{"compound": "LaRh2Al3", "space_group": "P6/mmm, hexagonal", "method": "DFT (r2SCAN)", "G-modulus [GPa]": 55, "Young's modulus of elasticity [GPa]": 144}
{"compound": "Na8Al6HSi6O26F", "space_group": "P1, triclinic", "method": "DFT (r2SCAN)", "G-modulus [GPa]": 32, "Young's modulus of elasticity [GPa]": 79}
{"compound": "In2W3O12", "space_group": "P213", "method": "DFT (PBEsol)", "G-modulus [GPa]": 22, "Young's modulus of elasticity [GPa]": 55}
{"compound": "Nb31CrGe15B", "space_group": "Cm, monoclinic", "method": "DFT (PBEsol)", "G-modulus [GPa]": 100, "Young's modulus of elasticity [GPa]": 256}
{"compound": "Mg8MoCd7GaSn15As32", "space_group": "P1, triclinic", "method": "r2SCAN+rVV10", "G-modulus [GPa]": 25, "Young's modulus of elasticity [GPa]": 64}
{"compound": "hermannroseite (CaCu(PO4)(OH))", "method": "DFT (r2SCAN)", "G-modulus [GPa]": 47, "Young's modulus of elasticity [GPa]": 121}
{"compound": "pyrochlore Sm2Zr2O7", "method": "DFT (r2SCAN)", "G-modulus [GPa]": 96, "Young's modulus of elasticity [GPa]": 245, "lab value": "shear modulus = 91 GPa (ultrasonic pulse-echo), Young's modulus = 231 GPa (powder)"}
{"compound": "SiC", "space_group": "Pbca, orthorhombic", "method": "DFT (r2SCAN)", "G-modulus [GPa]": 182, "Young's modulus of elasticity [GPa]": 428, "lab value": "SiC (6H, P63mc): Young's modulus = 470 GPa (single crystal, 298 K, indentation on basal plane; platelets with minor 4H, indentation elastic recovery); SiC (phase not stated): shear modulus = 192 GPa"}
{"compound": "AcPdIn", "space_group": "Pnma, orthorhombic", "method": "DFT (r2SCAN)", "G-modulus [GPa]": 24, "Young's modulus of elasticity [GPa]": 65}
{"compound": "ScPt8", "space_group": "I4/mmm, tetragonal", "method": "DFT (r2SCAN)", "G-modulus [GPa]": 88, "Young's modulus of elasticity [GPa]": 235}
{"compound": "TiTa4N5", "space_group": "R-3m, rhombohedral", "method": "DFT (r2SCAN)", "G-modulus [GPa]": 223, "Young's modulus of elasticity [GPa]": 550}
{"compound": "LiN3", "space_group": "C2/m, monoclinic", "method": "DFT (r2SCAN)", "G-modulus [GPa]": 17, "Young's modulus of elasticity [GPa]": 44}
{"compound": "TiVB2C", "space_group": "R-3m", "method": "DFT-LDA", "G-modulus [GPa]": 244, "Young's modulus of elasticity [GPa]": 578}
{"compound": "IrPd11Au4Sn12Sb4", "space_group": "Cm, monoclinic", "method": "DFT (r2SCAN)", "G-modulus [GPa]": 29, "Young's modulus of elasticity [GPa]": 81}
{"compound": "Ag4TiSiS6", "space_group": "P3, trigonal", "method": "DFT (r2SCAN)", "G-modulus [GPa]": 23, "Young's modulus of elasticity [GPa]": 63}
{"compound": "Th5Si3", "space_group": "P6_3/mcm, hexagonal", "method": "DFT (r2SCAN)", "G-modulus [GPa]": 44, "Young's modulus of elasticity [GPa]": 112}
{"compound": "LiIrAl2", "space_group": "Fm-3m, cubic", "method": "DFT (r2SCAN)", "G-modulus [GPa]": 68, "Young's modulus of elasticity [GPa]": 177}
{"compound": "CaSi2Se5", "space_group": "Cmce, orthorhombic", "method": "DFT (r2SCAN)", "G-modulus [GPa]": 13, "Young's modulus of elasticity [GPa]": 33}
{"compound": "Ag2HgSnTe4", "space_group": "P-42m", "method": "r2SCAN+rVV10", "G-modulus [GPa]": 12, "Young's modulus of elasticity [GPa]": 33}
{"compound": "TiO2", "space_group": "Fmm2", "method": "DFT (r2SCAN)", "G-modulus [GPa]": 66, "Young's modulus of elasticity [GPa]": 179, "lab value": "TiO2 (rutile, P42/mnm): shear modulus = 112.4 GPa (298 K, isotropic average); TiO2 (tetragonal): Young's modulus = 280 GPa"}
{"compound": "AuIn2", "space_group": "Fm-3m, cubic", "method": "DFT (PBEsol)", "G-modulus [GPa]": 22, "Young's modulus of elasticity [GPa]": 60}
{"compound": "Ti8Ir4PtAu3Zn2", "space_group": "Cmmm, orthorhombic", "method": "DFT (r2SCAN)", "G-modulus [GPa]": 63, "Young's modulus of elasticity [GPa]": 169}
{"compound": "CsTa2WTeSe3S2", "space_group": "Pmm2, orthorhombic", "method": "DFT (r2SCAN)", "G-modulus [GPa]": 16, "Young's modulus of elasticity [GPa]": 41}
{"compound": "NiAs-type IrSb", "method": "DFT (r2SCAN)", "G-modulus [GPa]": 67, "Young's modulus of elasticity [GPa]": 178}